(001)-oriented orthorhombic sodium trifluorozincate surface [Pnma], 5.4 Å film / HSE06@PBE / computed band gap: 6.29 eV
(111)-oriented cubic AuBi2 surface [Fm-3m], 4.1 Å film / PBE / computed band gap: 0.00 eV
tetragonal YOF [P4/nmm] / HSE06@PBE / computed band gap: 6.67 eV [measured: YOF (R-3m): band gap 7.2 eV (powder)]
tetragonal Mg3SiO5 [P4/nmm] / PBE / computed band gap: 3.81 eV
(11-20)-oriented trigonal C2Si surface [P3m1], 8.8 Å film / WC (remark: doubtful: the gap is so narrow that the bands may be crossed or inverted) / computed band gap: 0.04 eV
tetragonal Hf2GeSiO8 [I-4] / PBEsol / computed band gap: 4.50 eV
rhombohedral TiNbCN [R3m] / vdW-DF-C09 / computed band gap: 0.00 eV
CsKBr2, (11-20) film, about 7 Å thick, with Tl for the outermost Cs / PBE0@PBE / computed band gap: 5.10 eV
(001)-oriented monoclinic CoNiAl2 surface [P21], 18.3 Å film / vdW-DF-cx / computed band gap: 0.00 eV
monoclinic zinc tin trioxide [C2/m] / PBEsol / computed band gap: 1.66 eV [measured: ZnSnO3 (phase not stated): band gap 3.5 eV (1e+20 carriers per cm³)]
orthorhombic SiSn [Pmma] / HSE06 / computed band gap: 0.19 eV
trigonal NbMo2 [P-3m1] / LDA / computed band gap: 0.00 eV